Computed values

DFT-HSE06 predicts that Hf3ZrO8 (Cm) has a calculated band gap of 4.83 eV.

DFT-r2SCAN predicts that TaPt6Ga (P4/mmm) has a mean density of states in a window of roughly ±0.2 eV centred on E_F of 0.194 states/eV per atom, a G_VRH of 94.36 GPa, a Young's modulus (Voigt–Reuss–Hill average) of 251.9 GPa, a stiffness matrix element C11 of 359.3 GPa, a stiffness matrix element C12 of 207.8 GPa and a stiffness matrix element C13 of 202.1 GPa.

PBEsol+DMFT gives FeGaAl (I4mm) a largest long-lived d-shell local moment in the paramagnetic state of 0.203 μ_B, a max. d-shell μ_inst of 1.647 μ_B and an effective mass enhancement of 1.468.

DFT-PBEsol gives Cd5SnS5Se (P3m1) (constrained to the Pb5SnS5Se lattice) a mean nearest-neighbor separation of 2.582 Å and an average distance from the Cd site to its 6 nearest neighbors of 3.014 Å.

PET-OMAD-S (machine-learned potential) gives Sb3AsBi12 (R3m) (remark: doubtful: it includes the strain energy of another functional's geometry) a heat of formation of 0.04 eV/atom.

r2SCAN+rVV10 predicts that Ti2NbNi3Cu3Al3 (Imm2) has a calculated band gap of 0.00 eV.

PET-MAD-S 1.6+D3(BJ) (machine-learned potential) predicts that SiH3BrClF (Pnma) (remark: without LO-TO splitting) has a highest Γ-point phonon frequency of 2314 cm⁻¹.

r2SCAN-L gives Nb2Mo5 (C2/m) a calculated band gap of 0.00 eV.

DFT-r2SCAN gives YMnCoGe2 (I-4m2) a mean density of states in a window of roughly ±0.2 eV centred on E_F of 0.559 states/eV per atom, a spin polarization around the Fermi energy of 63.63 % and a largest on-site spin moment of 3.115 μ_B.

DFT-r2SCAN gives Ca2In6SiGe (Amm2) a mean density of states in a window of roughly ±0.2 eV centred on E_F of 0.307 states/eV per atom.

DFT-HSE06 gives MnIr7 (I4/mmm) (remark: doubtful: it includes the strain energy of another functional's geometry) a heat of formation of -0.13 eV/atom.

vdW-DF3-opt1 predicts that TaPd (R-3m) has a mean atomic volume of 16.2 Å3/atom.

DFT-HSE06 gives Au4Ga3Pb3 (P3m1) a heat of formation of -0.10 eV/atom.

DFT-r2SCAN gives Ge3Si3N8 (R3) ([0001] axis strained uniaxially by -3%) a mean atomic volume of 10.2 Å3/atom.

DFT-HSE06 predicts that MgCdHg2Se4 (P3m1) (-3% (0001) biaxial strain) has a calculated smallest valence-to-conduction band gap at the same k-point of 0.505 eV.

In experiments on Lu2S3 (R-3c), the band gap is 3.44 eV (295 K, optical absorption edge). mBEEF gives Lu2S3 (Fddd) a calculated band gap of 2.29 eV.

DFT-PBEsol predicts that y-Y2Si2O7 ([001], [010] shear strain component = +4.5%) has a CBM effective mass of 0.47 m₀.

SevenNet-0 (machine-learned potential) predicts that V6SnSb (Pm-3) has a bulk elastic modulus of 151 GPa.

DFT-PBEsol gives MgCo2O4 (Fd-3m) a G_VRH of 70.49 GPa, a Young's modulus (Voigt–Reuss–Hill average) of 190.4 GPa, a stiffness matrix element C11 of 264.8 GPa, a stiffness matrix element C12 of 186.4 GPa, a stiffness matrix element C44 of 104.4 GPa and a Poisson's ratio (Voigt–Reuss–Hill average) of 0.351.

DFT-PBEsol gives YAu2SnAl (P4/nmm) a refractive index n (λ = 589 nm) of 3.125 and an imaginary refractive index (193 nm) of 1.807.

DFT-r2SCAN predicts that V2MoSi2 (P4/mbm) (constrained to the Ta2MoSi2 lattice) has a bulk elastic modulus of 121 GPa.

DFT-r2SCAN gives ZrFeZn5 (P4/mmm) a total magnetic moment per atom of 0.34 μ_B/atom.

DFT-PBEsol gives NaGaCl3Br (P1) (remark: without LO-TO splitting) a highest Γ-point phonon frequency of 362 cm⁻¹.

GAM predicts that In3Ga4Sb3As4 (R3m) (at a pressure of 3 GPa) has a calculated band gap of 0.00 eV.